Formula  Symmetry  Case  experiment  Theory  Remark  Result
rhombohedral LaLiSTe  R-3m, no. 166  biaxially strained by -0.75% in the (10-10) plane  -  HSE12s  without LO-TO splitting  ω_max(Γ) 320 cm⁻¹
monoclinic GaGe3C3N  Pm, no. 6  constrained to the GaSi3C3N lattice  -  GGA-PBEsol  -  calculated band gap 2.08 eV
tetragonal Al4P2AsSb  I-42m, no. 121  -  -  PET-OMAD-S (machine-learned potential)  -  polycrystalline shear modulus in the Voigt-Reuss-Hill approximation 36.30 GPa; Hill-averaged Young's modulus 92.75 GPa; elastic tensor component C11 103.1 GPa; elastic tensor component C12 54.16 GPa; elastic tensor component C13 52.47 GPa; elastic tensor component C33 100.5 GPa
orthorhombic SrCaZr2O6  Imm2, no. 44  -  -  HSE03+SOC  -  elastic Debye temperature θD 577.0 K
Al2SSe2  Imm2  -  -  PET-OMat-S (machine-learned potential)  -  incompressibility 24 GPa
ZrTaNbSi6  P2  -  -  BLYP  -  calculated band gap 0.00 eV
hexagonal cadmium(II) selenide  -  biaxially strained by +1% in the (10-10) plane  unstrained CdSe (P63mc): volume 28.05 Å³/atom (diffraction)  GGA-PBEsol  -  V/N 28.5 A^3/atom
MgCu2SnSe4  I-4  -  -  rSCAN  -  calculated band gap 0.26 eV
trigonal BGaAlP3  P3m1, no. 156  -  -  PBEsol on HSE06 bands with spin–orbit coupling  -  orientation-averaged electron mobility at room temperature 136.5 cm²/(V s); electron mobility perpendicular to the c axis at room temperature 142.1 cm²/(V s); μe along c at room temperature 125.3 cm²/(V s); isotropically averaged hole mobility (T = 300 K) 255.2 cm²/(V s); basal-plane μp at room temperature 338.9 cm²/(V s); hole mobility parallel to c at room temperature 87.71 cm²/(V s)
FeB-type zirconium monosilicide  -  -  formation enthalpy -37 kcal/mol (FeB type, 298 K)  PET-OMAD-S (machine-learned potential)  -  E_f -1.03 eV/atom
GaTaO4  Cmmm  +1% uniaxial strain along [100]  -  GGA-PBEsol  -  V/N 11.0 A^3/atom
ScZrMn4  F-43m  -  -  DFT-LDA  -  N(E) within ~0.2 eV of EF 1.398 states/eV per atom; spin polarization near the Fermi level 27.66 %; maximum site-projected spin moment 0.381 Bohr magnetons
2H-elemental silicon  -  -  Si (phase not stated): smallest direct gap 3.4 eV (4.2 K, at Γ point)  DFT-LDA  -  calculated lowest direct bandgap 0.999 eV
monoclinic AgHgBi2As2  Pm, no. 6  -  -  PET-OMat-S (machine-learned potential)  -  lowest Γ-point phonon frequency excluding acoustic modes (imaginary reported as negative) 35.65 cm⁻¹
tetragonal ScMgPd6  P4/mmm, no. 123  -  -  DFT-LDA  -  V/N 14.7 A^3/atom
tetragonal tantalum(IV) oxide  P4_2/mnm, no. 136  constrained to the VO2 lattice  -  WC  -  N(E) within ~0.2 eV of EF 0.420 states/eV per atom
trigonal Ag3AuSn2  P-3m1, no. 164  -  -  HISS  -  calculated band gap 0.00 eV
BeZnSnSiAs4  I-4  -  -  MN15-L  -  calculated lowest direct bandgap 1.483 eV
tetragonal In2GaF5  I4mm, no. 107  +2% strain along [110], no Poisson relaxation  -  DD-RSH-CAM  -  calculated band gap 4.69 eV
Al2NiSi  P63/mmc  -  -  r²SCAN  -  ρ_calc 4.208 g/cc; mean nearest-neighbour distance 2.425 Å; cell parameter a 4.129 Å; cell length c 7.523 Å; mean distance between the aluminum site and the 11 closest atoms 2.664 Å
rhombohedral MgCd4SeTe4  R3m, no. 160  -  -  rev-vdW-DF2  -  calculated lowest direct bandgap 0.352 eV
hexagonal V2CPb  P6_3/mmc, no. 194  -  -  r²SCAN  without LO-TO splitting  ω_max(Γ) 675 cm⁻¹
Ta3MoAsP3  Amm2  -  -  PET-OMAD-S (machine-learned potential)  without LO-TO splitting  ω_max(Γ) 395 cm⁻¹
monoclinic Zn4SeS2Te  Cm, no. 8  uniaxial strain ε = +3.6% along [100]  -  PET-OMat-S (machine-learned potential)  without LO-TO splitting  ω_max(Γ) 266 cm⁻¹